Within GGA-PBEsol, Cs2HgSe2 (cesium mercury selenide) (C2/m) (+2.4% biaxial strain in the (001) plane, other dimensions held) is found to have a conduction-band effective mass of 0.37 mₑ.
CrRh3 (Pm-3m) (+3.6% uniaxial strain along [111]) was studied in PBEsol+DMFT, where its largest screened d-shell local moment in the paramagnetic phase equals 2.248 μB and its largest unscreened (instantaneous) d-shell local moment equals 2.984 μB.
Within sX-LDA, Li2MgSn (F-43m) is found to have a computed bandgap of 0.0 eV.
Cr3B4 (chromium boride) (Immm) (at 12 GPa) was studied in GGA-PBEsol, where its volume per atom equals 8 A^3/atom. When Cr3B4 (Immm) at ambient pressure is measured, the volume is 8.20 Å³/atom (diffraction).
Within AM05, GeLi2Se3 (Imm2) is found to have a volume per atom of 24 A^3/atom.
LiLa2FeO6 (R-3) (+1.5% uniaxial strain along [0001], other dimensions held) was studied in SevenNet-0 (machine-learned potential) (remark: not the ground state), where its total energy per atom referenced to zero strain equals 1.212 meV per atom and its longitudinal stress in uniaxial tension (+) or compression (−) equals 2.148 GPa.
Within HSE, CaCoO8S2 (C2/m) is found to have a volume per atom of 13 A^3/atom.
BaFeO6ScSr (F-43m) (on the lattice of BaSrScTiO6) was studied in r²SCAN, where its VRH Poisson's ratio equals 0.239, its longitudinal acoustic velocity (polycrystalline average) equals 6.364 km/s, its aggregate shear-wave velocity VS equals 3.725 km/s and its ΘD (elastic) equals 519.8 K.
Within LDA, In2Al3P5 (indium aluminum phosphide) (R3m) (+2% biaxial strain in the (0001) plane, other dimensions held) is found to have a hole conductivity effective mass (directional harmonic mean) of 0.259 mₑ.
Al2In3P3Sb2 (Imm2) (+1% uniaxial strain along [100]) was studied in HSE, where its computed bandgap equals 1.1 eV.
Within GGA-PBEsol, KLi2NaRb4Te4 (I-42m) (on the lattice of Rb4NaAgLi2Te4) is found to have a polycrystalline shear modulus in the Voigt-Reuss-Hill approximation of 8.59 GPa, a Hill Young's modulus EH of 23.20 GPa, an elastic modulus C11 of 44.91 GPa, an elastic modulus C12 of 12.02 GPa and an elastic modulus C13 of 21.18 GPa.
Sn4S3Se (Amm2) (at 6 GPa) was studied in r²SCAN+rVV10, where its cell length a equals 7.941 angstrom, its unit-cell edge length b equals 4.012 angstrom, its lattice constant c equals 11.03 angstrom, its theoretical density equals 6.142 g/cc, its ⟨dNN⟩ equals 2.597 angstrom and its minimum first-shell coordination distance d_min of Se equals 2.683 angstrom.
C2H6Br5SeTa (Cmc21) was studied in PET-OMat-S+D3(BJ) (machine-learned potential), where its lowest optical phonon frequency at Γ (imaginary shown as negative) equals 18.62 cm^-1.
rhombohedral arsenic was studied in r²SCAN+D3(BJ), where its lowest optical phonon frequency at Γ (imaginary shown as negative) equals 186.7 cm^-1.
intermetallic Fe6Co3PdNi2 (P4/mmm) was studied in GGA-PBEsol, where its compression modulus equals 203 GPa.
Within vdW-DF-cx, C2NbSi (R3m) is found to have a density of states within about 0.2 eV of the Fermi energy of 0.474 states/eV per atom and an avg. Fermi velocity vF of 3.290 10⁵ m/s.
O5Pr2S2Zr2 (I4/mmm) (at 10 GPa) was studied in r²SCAN (remark: doubtful: so small a gap may close between the k-points), where its computed bandgap equals 0.1 eV.
Within PET-OMat-S (machine-learned potential), PdPt2BiTe (palladium platinum bismuth telluride) (P21/m) (remark: doubtful: it relaxed to a cell whose proportions differ from the given one's by over 8%) is found to have a lowest optical phonon frequency at Γ (imaginary shown as negative) of 32.29 cm^-1.
TlSe-type InGaSe2 (I4/mcm) (+1.6% uniaxial strain along [110]) was studied in BEEF-vdW, where its total energy per atom referenced to zero strain equals 0.558 meV per atom and its longitudinal stress in uniaxial tension (+) or compression (−) equals 0.443 GPa.
Within PBEsol+DMFT, intermetallic Co7Sn (Fm-3m) is found to have a largest screened d-shell local moment in the paramagnetic phase of 0.874 μB, a largest unscreened (instantaneous) d-shell local moment of 1.674 μB and a ratio of the quasiparticle effective mass to the band mass of 2.132.
intermetallic Nb2WTa5 (Imm2) was studied in GGA-PBEsol, where its computed bandgap equals 0.0 eV.
B2 iron monosilicide (-1.5% uniaxial strain along [001]) was studied in HSE, where its volume per atom equals 10 A^3/atom.
Within SOGGA, Y5ScAl2O2 (yttrium scandium aluminum oxide) (Amm2) (remark: doubtful: it includes the strain energy of another functional's geometry) is found to have a formation energy per atom of -1.4 eV per atom.
MgHgSi2P4 (I-4) was studied in HISS, where its computed bandgap equals 2.4 eV.